{"compound": "ordered Zr₀.₅Ti₀.₅O₂", "space_group": "I-4m2, No. 119", "method": "DFT-LDA", "atomic volume [Å^3/atom]": 13}
{"compound": "Pt₃SeS₅", "space_group": "R3, No. 146", "method": "PBE+D3(BJ)", "atomic volume [Å^3/atom]": 18}
{"compound": "TlGaTe₂", "space_group": "I4/mcm, No. 140", "method": "WC", "atomic volume [Å^3/atom]": 29, "lab value": "volume 30.48 Å³/atom (diffraction)"}
{"compound": "ordered Ga₀.₇₅Al₀.₂₅P", "space_group": "Amm2, No. 38", "method": "GGA-PBEsol", "atomic volume [Å^3/atom]": 20}
{"compound": "ordered Sn₀.₂₅Si₀.₂₅Ge₀.₅", "space_group": "Cm, No. 8", "method": "GFN1-xTB (tight binding)", "atomic volume [Å^3/atom]": 25}
{"compound": "YScAl₂Ga₂N₆", "space_group": "Pmm2, No. 25", "method": "GGA-PBE", "atomic volume [Å^3/atom]": 11}
{"compound": "AuCu₂AsSe₂S₂", "space_group": "Cmm2, No. 35", "method": "PET-OMat-S (machine-learned potential)", "atomic volume [Å^3/atom]": 22}
{"compound": "LuN", "space_group": "Fm-3m, No. 225", "method": "DFT-LDA", "atomic volume [Å^3/atom]": 13, "lab value": "volume 13.53 Å³/atom (diffraction)"}
{"compound": "YIn₂AlO₆", "space_group": "R3, No. 146", "method": "r2SCAN meta-GGA", "atomic volume [Å^3/atom]": 12}
{"compound": "ordered Zn₀.₅Cd₀.₅Te", "space_group": "P-4m2, No. 115", "method": "PET-MAD-S 1.6 (machine-learned potential)", "atomic volume [Å^3/atom]": 32}
{"compound": "RuCoPd2Si8", "space_group": "R-3m", "method": "GGA-PBEsol", "atomic volume [Å^3/atom]": 15}
{"compound": "layered LiCoO2", "space_group": "R-3m", "method": "MACE-MPA-0 (machine-learned potential)", "atomic volume [Å^3/atom]": 8, "lab value": "volume 8.04 Å³/atom (298 K, diffraction)"}
{"compound": "Ni2GeSi", "space_group": "Pmn21", "method": "GGA-PBE", "atomic volume [Å^3/atom]": 13}
{"compound": "zinc-blende ScN", "space_group": "F-43m, No. 216", "method": "r2SCAN meta-GGA", "atomic volume [Å^3/atom]": 14, "lab value": "ScN (Fm-3m): volume 10.94 Å³/atom (diffraction)"}
{"compound": "tiemannite (HgSe)", "method": "DFT-LDA", "atomic volume [Å^3/atom]": 28, "lab value": "volume 27.98 Å³/atom (diffraction)"}
{"compound": "BaSrBiNbO6", "space_group": "I-4", "method": "optB88-vdW", "atomic volume [Å^3/atom]": 16}